Task: estimate the rVV10 result for C1 Ge1 Sn1 Ta1 [R3m] (remark: doubtful).
Answer: length of lattice vector c 26.06 angstrom

Task: estimate the PBE result for Na1 Tl1 [P4/mmm] (Pm-3m order).
Answer: mean atomic volume 28.5 Å3/atom
In experiments on Na1 Tl1 (Fd-3m), the volume is 25.97 Å³/atom (diffraction).

Task: estimate the LDA result for a sheet of Bi2 Pb1 Te4.
Answer: valence band maximum below the vacuum level 5.48 eV

Q: What does PBE+U give for RbScV2O7 [P2/c]?
A: The enthalpy of formation is -2.72 eV per atom.

Q: What does LDA (VWN) give for Co3 Fe5 Ni1 Pt1 [Amm2] (+2% biaxial strain in the (001) plane)?
A: The calculated band gap E$_{g}$ is 0.00 eV.

Task: estimate the PBEsol result for Co1 Ru1 Si2 [P2$_{1}$] (-2% biaxial strain in the (001) plane).
Answer: maximum first-shell Co–neighbour separation r$_{max}$ 2.855 angstrom and relative change in the (001) interplanar spacing 2.057 %

Task: estimate the PBEsol result for double perovskite Ba2CoMoO6 ((001) biaxial strain, ε = -1%).
Answer: mean atomic volume 12.7 Å3/atom
In experiments on unstrained Ba2CoMoO6 (Fm-3m), the volume is 13.22 Å³/atom (diffraction).

Q: What does LAK give for Ca2 Fe1 Nb1 O6 [P4/mmm]?
A: The calculated band gap E$_{g}$ is 0.00 eV.

Q: What does PET-MAD-S 1.6 (machine-learned potential) give for Ga1 In2 P2 Sb1 [I4mm]?
A: The enthalpy of formation is 0.06 eV per atom.

Q: What does PBE give for hexagonal MoP (+1.2% biaxial strain in the (0001) plane)?
A: The mean atomic volume is 14.8 Å3/atom.
Experiment gives unstrained MoP (P-6m2) a volume of 14.35 Å³/atom (diffraction).

Task: estimate the MACE-MPA-0 (machine-learned potential) result for HgCd3S2Se2 [P3m1] (+1% biaxial strain in the (0001) plane).
Answer: energy relative to the unstrained structure 1.379 meV/atom and ⟨σ$_{∥}$⟩ (tension positive) 0.770 GPa

Task: estimate the revPBE result for ordered SnSi$_{1.5}$Ge$_{0.5}$C$_{2}$ [R3m].
Answer: DOS within ~0.2 eV of E$_{F}$ 0.101 states/eV per atom

Q: What does r²SCAN give for Pt3 Sn2 Zn3 [P$\bar{6}$m2] (+3% biaxial strain in the (0001) plane)?
A: The calculated band gap E$_{g}$ is 0.00 eV.

Q: What does PBEsol give for a sheet of MgSn5O6?
A: The calculated band gap E$_{g}$ is 2.71 eV.

Task: estimate the PET-OMAD-S (machine-learned potential) result for Pt3 Sb2 Zn3 [Pmm2] (at 4 GPa).
Answer: mean atomic volume 16.3 Å3/atom

Task: estimate the rev-vdW-DF2 result for Cr1 Mo1 O6 [P2$_{1}$/m] (-0.75% biaxial strain in the (001) plane).
Answer: effective mass of electrons 1.47 mₑ

Q: What does PBEsol give for a sheet of Mo1 S2 (+1.5% uniaxial strain along a shortest lattice vector)?
A: The CBM depth below vacuum is 4.17 eV.

Task: estimate the r²SCAN result for 3C-SiC [F$\bar{4}$3m].
Answer: elastic modulus C$_{44}$ 263.2 GPa, Poisson's ratio ν$_{H}$ in the Hill approximation 0.154, calculated Vickers hardness (empirical relation) 30.88 GPa, v$_{L}$ (polycrystal) 12.45 km s⁻¹, transverse elastic wave velocity in the polycrystal 7.965 km s⁻¹ and Debye temperature from elastic constants 1196 K
As measured, it has a C44 of 252 GPa (β (zincblende)), a Poisson's ratio of 0.181 (cubic, polycrystal, 293 K), a Vickers hardness of 23 GPa (load 2 N), a longitudinal speed of sound of 11.2 km/s (cubic) and a Debye temperature of 1200 K (3C). As measured, SiC (phase not stated) has a transverse speed of sound of 7.27 km/s.

Task: estimate the HSE06@PBE result for ordered SnS$_{1.75}$Se$_{0.25}$ [R3m] (-2.4% biaxial strain in the (10-10) plane, other dimensions held).
Answer: calculated smallest valence-to-conduction band gap at the same k-point 1.445 eV

Q: What does PET-OMat-S (machine-learned potential) give for ordered PbSe$_{0.5}$Te$_{0.5}$ [P4/mmm] (at 1.5 GPa)?
A: The K$_{0}$ is 49 GPa.

Q: What does PBE give for PbHfO2S [P4/mmm] (at 3 GPa)?
A: The mean atomic volume is 17.3 Å3/atom.

Q: What does RPBE give for CuZr [Pm-3m] (remark: doubtful)?
A: The maximum site-projected spin moment is 0.002 μ_B.

Task: estimate the LDA result for wurtzite AlSb [P6$_{3}$mc].
Answer: lowest optical phonon frequency at Γ (imaginary shown as negative) 48.25 cm^-1

Task: estimate the SevenNet-l3i5 (machine-learned potential) result for antiperovskite Ca$_{3}$BiN [Pm$\bar{3}$m] (on the lattice of Ca3AuN).
Answer: G$_{H}$ 40.87 GPa, Hill Young's modulus E$_{H}$ 102.0 GPa, elastic modulus C$_{11}$ 122.0 GPa, elastic modulus C$_{12}$ 39.85 GPa and elastic modulus C$_{44}$ 40.72 GPa

Task: estimate the PBE result for Fe2 Mn1 [Fmmm] (+0.8% biaxial strain in the (010) plane).
Answer: DOS within ~0.2 eV of E$_{F}$ 1.162 states/eV per atom, average v$_{F}$ 3.014 10⁵ m/s, spin polarization P close to the Fermi level 48.34 %, maximum site-projected spin moment 2.173 μ_B, energy relative to the unstrained structure 1.663 meV/atom and ⟨σ$_{∥}$⟩ (tension positive) 2.880 GPa

Task: estimate the PET-OMat-S (machine-learned potential) result for Co4 Mn1 Ni3 [P$\bar{4}$m2].
Answer: mean atomic volume 11.1 Å3/atom

Q: What does PET-OMat-S (machine-learned potential) give for C3 Nb1 Ta1 V1 [Cm]?
A: The energy difference ΔE with respect to the C2/m arrangement having 67% dissimilar-atom pairs is -1.745 meV/atom.

Task: estimate the optB88-vdW result for PbMoO3 [Pm-3m] (at 20 GPa).
Answer: DOS within ~0.2 eV of E$_{F}$ 0.377 states/eV per atom

Task: estimate the PBEsol0 result for O5 S1 Ti1 [Pnma].
Answer: calculated smallest valence-to-conduction band gap at the same k-point 4.407 eV

Task: estimate the MACE-MPA-0 (machine-learned potential) result for NaLiMn4S8 [F-43m].
Answer: mean atomic volume 18.4 Å3/atom

Q: What does PBE give for ordered NbAs$_{0.25}$P$_{0.75}$ [C2] (remark: doubtful)?
A: The DOS within ~0.2 eV of E$_{F}$ is 0.123 states/eV per atom.

Task: estimate the HSEsol result for ordered In$_{2}$Hf$_{0.5}$Zr$_{0.5}$SiO$_{7}$ [Cm] (on the lattice of Y4HfZrSi2O14).
Answer: calculated band gap E$_{g}$ 4.18 eV